Calculated properties

[RPA@PBEsol//rev-vdW-DF2] γ-TiAl (P4/mmm) (remark: not checked against measurements): formation energy = -0.42 eV per atom [experiment: formation enthalpy -72.7 kJ/mol]
[LAK on r2SCAN geometries] amorphous In-Ga-Zn oxide (In:Ga:Zn = 1:1:4), Zn atom (bonded to 4 O; to 5 O without the defect; 2.39 Å from the defect) at an O vacancy (charge +2; the missing O was bonded to 1 Ga and 3 Zn; nearest metals Zn at 2.2 Å, Zn at 2.4 Å, Ga at 2.4 Å, Zn at 2.6 Å and Ga at 3.1 Å) (remark: such values missed their lab check; a learned potential made the glass): quadrupole coupling C_Q of ⁶⁷Zn = 34.8 MHz
[optB88-vdW//rev-vdW-DF2] SiCl adlayer/MoSi2(10-11) (hexagonal phase, Si-terminated), surface cell area 1.07 nm² (remark: not checked against measurements; at best metastable in rev-vdW-DF2): mean formation energy per adsorbate (11.2 per nm², against SiH4(g), HCl(g) and H2(g)) = -0.79 eV
[r²SCAN] amorphous form of InGaZnO4, Zn atom (bonded to 4 O and 1 H; to 4 O without the defect; 1.82 Å from the defect) at an O vacancy holding one H (charge +1; as H on metal; the missing O was bonded to 1 Ga and 2 Zn; nearest metals Zn at 1.8 Å, Zn at 2.6 Å, Ga at 3.5 Å, Zn at 3.6 Å and Zn at 3.6 Å) (remark: not checked against measurements; a learned potential made the glass; includes a lasting rearrangement of the glass; without the cell's charged background, about 0.2 eV higher per unit of positive charge; with the core hole its sign may differ): initial-state Zn 1s binding-energy shift (relative to its element's mean in the defect-free film) = 0.15 eV, initial-state Zn 1s binding-energy shift (relative to the same atom without the defect) = 0.25 eV
[r2SCAN+rVV10] amorphous SiO2 with 4.1 Si-CH3 groups/nm², O atom (in C5H8O2; bonded to C, and to Si of the surface) of reacted acetylacetone (enol) (turned into C6H11O2 (with CH3 from the slab, on Si)), adsorption density 0.69 nm⁻² (remark: one small patch, and a learned potential made the glass; other products may be lower): bond length O-C = 1.42 Å, bond length O-Si (to the surface) = 1.61 Å, height above the adsorbate-free surface's top heavy atom = 0.3 Å
[HSE] vacant O site with NH introduced, near the interface of amorphous HfO2 on amorphous InGa3Zn2O8, at a depth of 0.2 Å in amorphous HfO2 from interface 1 (remark: one site in one model; includes a wider rearrangement of the stack; a lower structure may be missing; the passivant doesn't stay bonded at the defect; not checked against measurements): passivation reaction energy (negative if exothermic) exchanging atoms with N2 molecules and H2 molecules (Fermi level at mid-gap of amorphous InGa3Zn2O8) = -1.18 eV, passivation reaction energy (negative if exothermic) from NH3, releasing H2 (Fermi level at mid-gap of amorphous InGa3Zn2O8) = -0.06 eV
[r2SCAN on r2SCAN+rVV10 geometries] (111) face of TiN with a full O adlayer, one-third H-capped, occupying the positions of the missing next N layer, C atom (in C6H16N, which has no bond to the surface; bonded to 3 H and C; one of 3 alike) of reacted NEt3 (turned into C6H16N (with H from the slab, with no bond to the surface)), adsorption density 1.08 nm⁻² (remark: an idealized termination; other products may be lower; the hole is probably overscreened in this small cell; a charge-transfer final state, so the main line may lie higher): Bader charge of C (with the core hole, counting its charge) = -1.20 e, adsorbate's gain of Bader electrons with the core hole (which overstates the charge transfer) = 0.61
[PBEsol on HSE06 geometries] monoclinic HfO2, N interstitial (N_i), charge 0, spin 1/2, about C1 symmetry, nucleus: O with 4 Hf at 2.16 to 2.25 Å, 2.76 Å from the atom with the most spin: isotropic ¹⁷O hyperfine coupling a = -13.2 MHz, axial ¹⁷O hyperfine coupling b (A∥ = a + 2b) = -5.31 MHz, quadrupole coupling eQVzz/h of ¹⁷O = -0.78 MHz, net spin on the atom (in its Voronoi cell) = 0.035 electrons
[r²SCAN] amorphous In-Ga-O with In:Ga = 3:1, In atom (bonded to 5 O; 3.51 Å from the defect) at interstitial H (charge -1; as H on metal; nearest metals In at 1.8 Å, In at 1.9 Å, Ga at 2.8 Å, Ga at 3.2 Å and In at 3.5 Å) (remark: such values missed their lab check, which had only other elements; a learned potential made the glass; usually not the lowest form at this charge): quadrupole coupling C_Q of ¹¹⁵In = -293 MHz, field-gradient asymmetry η = 0.35
[r2SCAN+rVV10//rev-vdW-DF2] atomic Cu adsorbed on Al-terminated θ-CuAl2(001) precovered with 9.6 Cl per nm², surface cell area 1.46 nm² (remark: the same calculation in rev-vdW-DF2 missed its lab check on clean surfaces; the surface itself rearranges; the layer rearranges into a lower form than its reference; an adsorbed atom has sunk below the surface; an adsorbed state may be short-lived; may include a further rebuilding of the surface): formation energy (against Cu(s)) = -0.41 eV, change in adsorption energy from the clean surface (positive if weaker) = -0.81 eV
[rev-vdW-DF2] stack of MoS2, WS2 and WS2 (bottom to top) in AbA BaB CbC stacking, stacking written from the bottom layer up, anion sites capitalized, lattice mismatch fully accommodated by strain (remark: not checked against measurements): theoretical band gap = 1.07 eV
[r2SCAN-D4//ωB97X-D3(BJ)] reaction AlBrI(g) + e⁻ → AlI⁺(g) + Br(g) + 2e⁻ (remark: not checked against measurements): thermochemical threshold energy at 0 K = 11.27 eV
[rev-vdW-DF2] atomic Cl adsorbed on Ni-terminated δ-Ni2Si(100) (axes b < a < c) (remark: this method missed its lab check): adsorption energy (negative if bound) = -3.56 eV, formation energy (against HCl(g) and H2(g)) = -1.29 eV
[HSE06 on r2SCAN geometries] amorphous In-Zn-O with In:Zn = 1:5, Zn atom (bonded to 4 O; 2.41 Å from the defect) at interstitial H (charge -1; as H on metal; nearest metals Zn at 1.6 Å, Zn at 1.7 Å, Zn at 2.4 Å, Zn at 2.6 Å and Zn at 3.1 Å) (remark: such values missed their lab check; a learned potential made the glass; usually not the lowest form at this charge): quadrupole coupling C_Q of ⁶⁷Zn = 33.1 MHz
[PBEsol + Boltzmann transport with a constant mean free path] LaPt2B2C (I4/mmm), r2SCAN structure (remark: not checked against measurements): transverse orbital magnetoresistance Δρ/ρ (averaged over three axes, with field times mean free path at 100 T nm) = 1.7 %, transverse orbital magnetoresistance Δρ/ρ (averaged over three axes, with field times mean free path at 1000 T nm) = 34 %, longitudinal orbital magnetoresistance Δρ/ρ (averaged over three axes, with field times mean free path at 100 T nm) = 0.74 %, longitudinal orbital magnetoresistance Δρ/ρ (averaged over three axes, with field times mean free path at 1000 T nm) = 19 %
[r2SCAN-D4//ωB97X-D3(BJ)] reaction NiBr2(g) + e⁻ → NiBr⁺(g) + Br(g) + 2e⁻ (remark: not checked against measurements; a ground state's spin is unsure): thermochemical threshold energy at 0 K = 12.26 eV
[r2SCAN + transition-state theory with a kT/h prefactor] a Si dangling bond (backed by two Si and one O) near the interface of SiO2 on Si(001) (model 3), 0.7 Å into the Si from interface 2, total charge 0, reaction: Si-H → bare Si + H in a nearby bond (remark: one path at one site in one model; the same calculation in HSE06 missed its lab check): log10 of the zero-point-corrected forward rate per second (at 125 °C) = -22.5, log10 of the zero-point-corrected forward rate per second (at 400 °C) = -7.8, log10 of the zero-point-corrected reverse rate per second (at 125 °C) = 4.1, log10 of the zero-point-corrected reverse rate per second (at 400 °C) = 7.9
[RPBE//rev-vdW-DF2] adsorbed NiO(acac) on the nickel (111) surface, acac: acetylacetonate (remark: the same calculation in rev-vdW-DF2 missed its lab check): formation energy (against Ni(s), CH4(g), H2O(g) and H2(g)) = 7.74 eV
[RPBE//rev-vdW-DF2] CH2CC adsorbate on Ir(211) (remark: the same calculation in rev-vdW-DF2 missed its lab check): formation energy (against CH4(g) and H2(g)) = 3.41 eV
[r2SCAN+rVV10] pristine monoclinic ZrO2(-111) slab after adding 1.5 HCl per nm² as adsorbate, 1.33 nm² surface cell: highest occupied level of the slab (relative to vacuum) = -6.99 eV, lowest unoccupied level of the slab (relative to vacuum) = -2.90 eV
[r2SCAN+rVV10] Lu-doped wurtzite Al0.83Sc0.17N with Lu on 12.5% of cation sites, zero stress, single Al34Sc8Lu6N48 SQS, monodomain state (remark: this method missed its lab check): piezoelectric constant d33 = 17.6 pm/V, piezoelectric constant d31 = -6.7 pm/V, piezoelectric constant d15 = -2.6 pm/V, piezoelectric constant d33,f of a clamped film (along c) = 10.04 pm/V
[ωB97M-V/SMD//B3LYP-D4] breaking of the silicon-silicon bond in Si(OH)3-SiH3 (a molecular model of silicon) by the NH2O⁻ ion in water, 3 additional explicit H₂O, etchant at 1 mol L⁻¹, associative reaction path (remark: this method missed its lab check; B3LYP-D4 and ωB97M-V disagree, so the saddle may be misplaced): gas-phase electronic part of the Gibbs energy barrier at 25 °C = 38.6 kJ/mol, continuum solvation part of the Gibbs energy barrier at 25 °C = 8.2 kJ/mol, zero-point part of the Gibbs energy barrier at 25 °C = -6.9 kJ/mol, thermal enthalpy part of the Gibbs energy barrier at 25 °C = 1.7 kJ/mol, entropic (-TΔS) part of the Gibbs energy barrier at 25 °C = -2.3 kJ/mol
[harmonic transition-state theory on optB88-vdW//rev-vdW-DF2] *SiH4 → *SiH3 + *H on Mo(110) predosed with fluorine to 7.1 atoms nm⁻², surface cell area 1.12 nm² (remark: the same calculation in rev-vdW-DF2 missed its lab check on clean surfaces' barriers; the layer rearranges into a higher form than its reference, and a lower one may exist): log10 of the reaction probability per collision from the gas (300 °C, if the layer doesn't block it) = 0.0
[HSE06//r2SCAN+rVV10] bixbyite-type In2O3(111) prehydroxylated with 3.4 OH/nm² in bridge sites, after uptake of 3.4 HF/nm², 1.78 nm² surface cell (remark: a rebuilt layer, which a real surface needn't reach): shift of the vacuum level from the unmodified surface (against the potential deep in the slab) = 1.65 eV